{"compound": "SrFeO2", "space_group": "P4/mmm, tetragonal", "method": "DFT-r2SCAN", "magnetic moment per atom [μ_B/atom]": 1.00}
{"compound": "Ba2TiRuO6", "space_group": "Fm-3m", "method": "DFT-PBE", "magnetic moment per atom [μ_B/atom]": 0.20}
{"compound": "PtNi", "space_group": "R-3m", "system": "on the lattice of PtCu", "method": "WC", "magnetic moment per atom [μ_B/atom]": 0.50, "experiment": "unstrained Ni0.5Pt0.5 (alloy, Fm-3m): saturation moment per atom = 0.22 μB (average moment per atom)"}
{"compound": "Sr2RuBiO6", "space_group": "Fm-3m, cubic", "method": "DFT-r2SCAN", "remark": "not the ground state", "magnetic moment per atom [μ_B/atom]": 0.30}
{"compound": "Fe2N3", "space_group": "P-3m1", "method": "DFT-PBE", "magnetic moment per atom [μ_B/atom]": 0.86}
{"compound": "TiNiAl2", "space_group": "I4/mmm, tetragonal", "system": "+4.5% uniaxial strain along [001], other dimensions held", "method": "DFT-PBEsol", "magnetic moment per atom [μ_B/atom]": 0.00}
{"compound": "La2Co2Cd", "space_group": "P4/mbm, tetragonal", "method": "DFT-PBE", "magnetic moment per atom [μ_B/atom]": 0.24}
{"compound": "Mn2GaB2", "space_group": "Cmmm, orthorhombic", "method": "DFT (LDA)", "magnetic moment per atom [μ_B/atom]": 0.00}
{"compound": "Ca3CoNiO6", "space_group": "R-3c, rhombohedral", "method": "DFT-r2SCAN", "magnetic moment per atom [μ_B/atom]": 0.27}
{"compound": "Ca2CrPO6", "space_group": "Cmc21, orthorhombic", "method": "PBE+U", "magnetic moment per atom [μ_B/atom]": 0.00}
{"compound": "GdNb2Fe10", "space_group": "Immm", "method": "PBE+U", "magnetic moment per atom [μ_B/atom]": 0.87}
{"compound": "LaMn2Ag3", "space_group": "P6/mmm, hexagonal", "method": "WC", "magnetic moment per atom [μ_B/atom]": 1.19}
{"compound": "InFe3O6", "space_group": "R3, rhombohedral", "system": "+3% biaxial strain in the (0001) plane, other dimensions held", "method": "DFT-PBEsol", "magnetic moment per atom [μ_B/atom]": 0.50}
{"compound": "Ba2RuSnO6", "space_group": "I4/mmm", "system": "on the lattice of Sr2RuSnO6", "method": "DFT-PBE", "magnetic moment per atom [μ_B/atom]": 0.20}
{"compound": "LiCo2Pb6", "space_group": "P4/mbm, tetragonal", "method": "DFT-PBE", "magnetic moment per atom [μ_B/atom]": 0.27}
{"compound": "MnZnGeO4", "space_group": "Pnma, orthorhombic", "method": "PBE+U", "magnetic moment per atom [μ_B/atom]": 0.00}
{"compound": "La3TiO6", "space_group": "Pm, monoclinic", "method": "DFT-HSE06", "magnetic moment per atom [μ_B/atom]": 0.10}
{"compound": "ReMn5Pt2", "space_group": "P4/mmm, tetragonal", "method": "DFT (LDA)", "magnetic moment per atom [μ_B/atom]": 0.34}
{"compound": "Mn3NiN (manganese nickel nitride)", "space_group": "P-4m2, tetragonal", "system": "+2.4% biaxial strain in the (001) plane", "method": "rSCAN", "magnetic moment per atom [μ_B/atom]": 0.00}
{"compound": "InFeO3", "space_group": "P63/mmc, hexagonal", "system": "+1.8% shear strain between [0001] and [11-20]", "method": "DFT (LDA)", "magnetic moment per atom [μ_B/atom]": 0.50}
{"compound": "Na2FeCdAs2", "space_group": "P-4m2, tetragonal", "system": "spins ferromagnetic", "method": "DFT-r2SCAN", "magnetic moment per atom [μ_B/atom]": 0.65}
{"compound": "MoReTe4", "space_group": "P-6m2, hexagonal", "method": "r2SCAN+rVV10", "magnetic moment per atom [μ_B/atom]": 0.16}
{"compound": "ZnMn2Se4", "space_group": "Fd-3m, cubic", "method": "DFT-PBEsol", "magnetic moment per atom [μ_B/atom]": 1.06}
{"compound": "NiO", "system": "sheet, on the lattice of SnO", "method": "DFT-PBE", "magnetic moment per atom [μ_B/atom]": 0.57}
{"compound": "Na4Fe3ZnAs4", "space_group": "Pmm2", "system": "+1% uniaxial strain along [100]", "method": "DFT-PBE", "magnetic moment per atom [μ_B/atom]": 0.67}
{"compound": "Cr2As", "space_group": "P4/nmm, tetragonal", "system": "-2% biaxial strain in the (001) plane", "method": "DFT (LDA)", "magnetic moment per atom [μ_B/atom]": 0.00}
{"compound": "Ca4CrO6", "space_group": "C2/c, monoclinic", "method": "PBE+U", "magnetic moment per atom [μ_B/atom]": 0.18}
{"compound": "RhCo", "space_group": "R-3m", "method": "DFT-r2SCAN", "magnetic moment per atom [μ_B/atom]": 1.38}
{"compound": "Fe5ZnO8", "space_group": "Cm, monoclinic", "method": "PBE+U", "magnetic moment per atom [μ_B/atom]": 1.00, "experiment": "Zn0.5Fe2.5O4 (alloy, spinel, Fd-3m): saturation moment per atom = 0.829 μB"}
{"compound": "L12 Fe3Pt", "system": "+2% uniaxial strain along [001]", "method": "DFT (LDA)", "magnetic moment per atom [μ_B/atom]": 1.89, "experiment": "unstrained Fe0.75Pt0.25 (alloy, Fm-3m): saturation moment per atom = 2.02 μB (experiment)"}
{"compound": "FeCl2 (iron dichloride)", "space_group": "R-3m, rhombohedral", "system": "+1.5% biaxial strain in the (0001) plane", "method": "vdW-DF2", "magnetic moment per atom [μ_B/atom]": 1.33, "experiment": "unstrained FeCl2 (R-3m): saturation moment per atom = 1.467 μB (single crystal, in a saturating field, 4.2 K, saturation magnetisation above the metamagnetic transition)"}
{"compound": "SrRu2SnO6", "space_group": "Fm-3m, cubic", "method": "TPSS", "magnetic moment per atom [μ_B/atom]": 0.37}